- NaCl-type potassium hydride: PBE computed energy gap 3.43 eV
- macedonite (PTO), under 5 GPa: PBEsol (remark: without LO-TO splitting) highest phonon wavenumber at q = 0 (without LO–TO splitting) 605 cm⁻¹; vs observed: PbTiO3 (tetragonal, P4mm) at ambient pressure: highest zone-centre phonon = 794 cm⁻¹ (single crystal, A1(LO3) mode, Raman)
- rutile osmium dioxide, under 5 GPa: PBEsol volume 10.5 A^3/atom; vs observed: OsO2 (P42/mnm) at ambient pressure: volume = 10.75 Å³/atom (diffraction)
- thallium gallium diselenide (TlGaSe2) (No. 140): PBEsol modulus of rigidity (Hill average) 16.36 GPa, VRH Young's modulus 42.11 GPa, c11 49.60 GPa, c12 20.85 GPa, c13 18.25 GPa